Simulation summary

According to DFT-r2SCAN, K2NaCo(CN)6 (P2_1/c) (remark: without LO-TO splitting) has a highest optical phonon frequency at Γ of 2213 cm⁻¹.
At the r²SCAN+rVV10 level, SbBrO2F6 (P2/c) (remark: without LO-TO splitting) shows a highest optical phonon frequency at Γ of 1007 cm⁻¹.
In experiments on Ti3AlC2 (P63/mmc), the highest zone-centre phonon is 663 cm⁻¹ (by Raman scattering). According to DFT-r2SCAN, Ti3AlC2 (P6_3/mmc) (remark: without LO-TO splitting) has a highest optical phonon frequency at Γ of 673 cm⁻¹.
According to DFT-r2SCAN, half-Heusler HfIrSb (remark: without LO-TO splitting) has a highest optical phonon frequency at Γ of 175 cm⁻¹.
At the DFT-r2SCAN level, YbO(OH) (P2_1/m) (remark: without LO-TO splitting) shows a highest optical phonon frequency at Γ of 3802 cm⁻¹.
According to DFT-r2SCAN, elpasolite Rb2NaErF6 (remark: has imaginary modes; without LO-TO splitting) has a highest optical phonon frequency at Γ of 513 cm⁻¹.
According to DFT-r2SCAN, Bi(SO4)F (C2/m) (remark: without LO-TO splitting) has a highest optical phonon frequency at Γ of 1210 cm⁻¹.
At the DFT-r2SCAN level, NiAs-type CuSn (remark: without LO-TO splitting) shows a highest optical phonon frequency at Γ of 228 cm⁻¹.
At the DFT-r2SCAN level, SrCu2GeS4 (C2) (remark: without LO-TO splitting) shows a highest optical phonon frequency at Γ of 401 cm⁻¹.
At the DFT-r2SCAN level, ZrCu2Zn (Fm-3m) (remark: without LO-TO splitting) shows a highest optical phonon frequency at Γ of 224 cm⁻¹.
At the DFT-r2SCAN level, SrMgF4 (P21/c) (remark: has imaginary modes; without LO-TO splitting) shows a highest optical phonon frequency at Γ of 510 cm⁻¹.
According to DFT-r2SCAN, LaGa2Al2 (I4/mmm) (remark: without LO-TO splitting) has a highest optical phonon frequency at Γ of 283 cm⁻¹.
At the DFT-r2SCAN level, MnP-type PdGe (remark: without LO-TO splitting) shows a highest optical phonon frequency at Γ of 236 cm⁻¹.
At the DFT-r2SCAN level, Co4MnS8 (C2/m) (remark: without LO-TO splitting) shows a highest optical phonon frequency at Γ of 369 cm⁻¹.
At the r²SCAN+U level, BaSrMnO4 (I4mm) (remark: without LO-TO splitting) shows a highest optical phonon frequency at Γ of 521 cm⁻¹.
According to DFT-r2SCAN, Gd2VO4(AsO4) (I-4m2) (remark: without LO-TO splitting) has a highest optical phonon frequency at Γ of 902 cm⁻¹.
According to DFT-r2SCAN, K2Cu3P4O12F4 (P2_1/c) (remark: without LO-TO splitting) has a highest optical phonon frequency at Γ of 1200 cm⁻¹.
According to r²SCAN+rVV10, BaSrMgAs2 (Cmc2_1) (remark: without LO-TO splitting) has a highest optical phonon frequency at Γ of 264 cm⁻¹.
According to r²SCAN+rVV10, BiCrSe3 (P2_1/m) (remark: without LO-TO splitting) has a highest optical phonon frequency at Γ of 257 cm⁻¹.
In experiments on Se (P3221), the highest zone-centre phonon is 237 cm⁻¹ (Raman-active A1 mode). According to r²SCAN+rVV10, Se (C222_1) (remark: without LO-TO splitting) has a highest optical phonon frequency at Γ of 296 cm⁻¹.
At the r²SCAN+rVV10 level, Ba5In4Te4S7 (Imm2) (remark: without LO-TO splitting) shows a highest optical phonon frequency at Γ of 351 cm⁻¹.
At the DFT-r2SCAN level, HfSi2O6 (C2/c) (remark: without LO-TO splitting) shows a highest optical phonon frequency at Γ of 1114 cm⁻¹.
At the DFT-r2SCAN level, Ag3Cr2O8 (Cmce) (remark: has imaginary modes; without LO-TO splitting) shows a highest optical phonon frequency at Γ of 862 cm⁻¹.
At the r²SCAN+rVV10 level, CsAl(NH2)4 (P4/n) (remark: without LO-TO splitting) shows a highest optical phonon frequency at Γ of 3562 cm⁻¹.